Computed values

Formula, Symmetry, System, Functional, Remark, Result, observed
Ir2Ba4O9, P-3m1, "Cl_O center (5-fold site), 1 in 18", r2SCAN meta-GGA, -, substitution energy 0.47 eV, -
CrW2, -, "slab cut parallel to the (101) plane, about 12 Å thick ({310} on the underlying cubic axes)", HSE06 hybrid DFT, -, density of states within about 0.2 eV of the Fermi level 0.471 states/eV per atom, -
In2Sb2Se3Te3, P1, "2D form, 1 layer", HSE06+D3(BJ), doubtful: it includes the strain energy of another functional's geometry, formation energy -0.18 eV/atom, -
cementite (Fe3C), -, -, SevenNet-0 (machine-learned potential), -, volume 9.5 Å³/atom, "volume = 9.66 Å³/atom (4 K, diffraction)"
Y6BiSe5, C2/m, "(010) surface, 12.3 Å film", HSE06 hybrid DFT, -, density of states within about 0.2 eV of the Fermi level 0.354 states/eV per atom, -
TiZrSi(001) surface, I4/mmm, 14.7 Å film, r2SCAN meta-GGA, -, mean distance to the nearest neighbour 2.700 Å; distance between the film's outermost nuclei 12.29 Å; shortest distance between two atoms 2.663 Å, -
Ir2LaGeP(100) surface, P4/nmm, 6.2 Å film, HISS+SOC, -, density of states within about 0.2 eV of the Fermi level 0.445 states/eV per atom, -
AlCu4CoRu2, R3m, -, DFT-LDA, -, density of states within about 0.4 eV of the Fermi level 0.838 states/eV per atom; spin polarisation near the Fermi level -15.69 %; largest spin moment on one atom 1.464 μB, -
In5Hf4Mg, P4/mmm, "V_Hf^{0} center (site 2 of 2), 40-atom cell", GGA-PBEsol, -, density of states within about 0.4 eV of the Fermi level 0.571 states/eV per atom, -
TcUC2(001) surface, Pnma, 11.0 Å film, r2SCAN meta-GGA, -, density of states within about 0.2 eV of the Fermi level 1.309 states/eV per atom, -
Nb2Ta, Cmmm, "Ta_Nb^{0} center (next to 8 Nb), 24-atom cell", HSE06 hybrid DFT, -, density of states within about 0.4 eV of the Fermi level 1.161 states/eV per atom, -
AuNi2La2, Cmmm, "Ba_La center, 25% Ba", HSE06 hybrid DFT, -, density of states within about 0.4 eV of the Fermi level 0.535 states/eV per atom, -
beta-Y2Si2O7, -, "Cr_Si center, 10% Cr", r2SCAN meta-GGA, -, net spin moment of the cell 2 μB; largest spin moment on one atom 1.586 μB, -
Ba2SiS4, P21/m, "Al_Si center, 1 in 4", r2SCAN meta-GGA, -, substitution energy 0.67 eV, -
Ag4CaP2, P42/mnm, -, PET-OMat-S (machine-learned potential), -, elastic constant C44 30.28 GPa; Poisson's ratio (Hill average) 0.342; longitudinal speed of sound in a polycrystal 4.141 km/s; transverse speed of sound in a polycrystal 2.031 km/s; elastic Debye temperature 254.7 K, -
Ca3N2, R-3c, -, r2SCAN meta-GGA, -, volume 18.1 Å³/atom, -